DFT results

| crystal | space group | case | method | remark | result | measured |
|---|---|---|---|---|---|---|
| AlNb₃O₆ (aluminum niobium oxide) | P6₃/mcm | - | r²SCAN | - | enthalpy of formation -2.71 eV per atom | - |
| Nb12Mn3Sn | Fm-3 | - | r²SCAN | - | enthalpy of formation -0.07 eV per atom | - |
| MgCr₂Te₄ (magnesium chromium telluride) | Fd3̄m | - | r2SCAN+rVV10 | - | maximum on-site magnetic moment 3.17 μB; volume magnetization μ_0M 0.36 T; energy change from FM to the most stable non-FM ordering 17 meV per magnetic atom | - |
| Mn2FeGa | Imm2 | - | r²SCAN | - | maximum on-site magnetic moment 3.33 μB; volume magnetization μ_0M 0.00 T; magnitude of the spin polarization at the Fermi level 0.00 % | Mn2FeGa (tetragonal Heusler (D0_22-type), I4/mmm): saturation moment per atom = 0.1775 μB (5 K, magnetometry) |
| CaCrO₃ (calcium chromium oxide) | P4/mbm | - | r2SCAN+U | - | net spin moment 0.00 Bohr magnetons per atom | - |
| AgGeSiTe4 | C2 | no spin | r2SCAN+rVV10 | - | mean atomic volume 30.1 Å^3/atom | - |
| TiMo₆Te₆ (titanium molybdenum telluride) | C2/m | - | r2SCAN+rVV10 | - | rigidity modulus 20 GPa; Young's modulus of elasticity 51 GPa | - |
| BaSb₂F₁₂ | P1̄ | scheme: MBD-FI, parts: layers | HSE06 without dispersion (on r2SCAN+rVV10's structures) | - | HSE06 exfoliation energy without dispersion correction -4.1 meV/Å² | - |
| Ca6HgO8 | Fm-3m | - | r²SCAN | - | ρ 4.34 g/cm^3; ΔE vs. competing phases 101 meV/atom; E_coh 4.94 eV per atom | - |
| Mn₂FeRuO₆ (manganese iron ruthenium oxide) | R3 | (101̄4) surface | r2SCAN+U | - | surface energy 1.22 J m-2 | - |
| Co₃TaO₆ (cobalt tantalum oxide) | R3 | - | r2SCAN+U | - | ρ 7.28 g/cm^3; ΔE vs. competing phases 67 meV/atom | - |
| Hf₃P₄ (hafnium phosphide) | Pnma | - | r2SCAN+rVV10 | - | mean atomic volume 17.8 Å^3/atom | - |
| NiRuAs | P4/nmm | - | a learned potential, on a structure that the potential relaxed and DFT didn't | - | MLIP-relaxed volume (no DFT relaxation) 12.94 Å^3/atom; formation energy from a machine-learning potential on its own relaxed structure without DFT relaxation -0.200 eV per atom; energy relative to competing phases from a machine-learning potential, on a geometry optimized with the potential but not with DFT 89 meV/atom | - |
| SrBiNbO5 | P21/c | - | r²SCAN | - | mean atomic volume 14.2 Å^3/atom | - |
| LiMnF₃ (lithium manganese fluoride) | R3c | - | r2SCAN+U | - | mean atomic volume 11.0 Å^3/atom | - |
| KNa₄PI₂ | R3̄m | - | r²SCAN | - | ρ 2.51 g/cm^3; E_coh 2.39 eV per atom | - |
| intermetallic SrPtZn₄ | P6̄m2 | - | r²SCAN | - | net spin moment 0.00 Bohr magnetons per atom | - |
| intermetallic Ni₄Pd₄Cu | I4/mmm | - | r²SCAN | - | mean atomic volume 12.7 Å^3/atom | - |
| MgAu2S2 | I-42d | - | r2SCAN+rVV10 | - | net spin moment 0.00 Bohr magnetons per atom | - |
| Cu₂O₃ (copper oxide) | Fdd2 | (311) surface | r²SCAN | may be polar | surface energy 0.94 J m-2 | - |
| Sr₃LaNb₃O₁₂ (strontium lanthanum niobium oxide) | R3 | - | r2SCANh | - | net spin moment 0.00 Bohr magnetons per atom | - |
| NiScGa₂S₅ (nickel scandium gallium sulfide) | P3m1 | - | rev-vdW-DF2 | - | ρ 3.75 g/cm^3; ΔE vs. competing phases 27 meV/atom; density of states at the Fermi level 0.19 per eV per atom | - |
| MgPt₃O₄ (magnesium platinum oxide) | Cmmm | - | r²SCAN | - | bulk modulus 178 GPa | - |
| BiTiOsO6 | R3 | (01-15) surface | r²SCAN | - | surface energy 0.76 J m-2 | - |
| Fe₂ScSbS₅ | P2₁/m | - | r2SCAN+rVV10 | - | maximum on-site magnetic moment 3.08 μB; volume magnetization μ_0M 0.00 T; magnitude of the spin polarization at the Fermi level 0.00 % | - |
| Bi₂Mn₂O₃S₂ | I4/mmm | - | r2SCAN+rVV10 | with spin-orbit coupling | ΔE vs. competing phases 114 meV/atom | - |
| intermetallic Hf₂VAu | Pmma | - | r²SCAN | - | maximum on-site magnetic moment 1.75 μB; volume magnetization μ_0M 0.00 T; magnitude of the spin polarization at the Fermi level 0.00 %; energy change from FM to the most stable non-FM ordering -127 meV per magnetic atom | - |
| MoAgSi₂ (molybdenum silver silicide) | P2₁/m | - | r²SCAN | - | enthalpy of formation -0.11 eV per atom | - |
| HfN (hafnium nitride) | P6₃/mmc | (112̄0) surface | r²SCAN | - | surface energy 2.69 J m-2 | - |
| TaMo₄C (tantalum molybdenum carbide) | I4/mmm | compare: mixture | BEEF-vdW against the same mixture relaxed again | - | E(compound) − E(competing-phase mixture) in BEEF-vdW -6 meV/atom | - |
| PtWSe₄ (platinum tungsten selenide) | P4₂/mcm | - | r2SCAN+rVV10 | - | enthalpy of formation -0.27 eV per atom | - |
| Li₄CrSi₅N₁₀ | Cm | - | GW (G0W0@r2SCAN) | - | calculated energy gap 2.90 eV | - |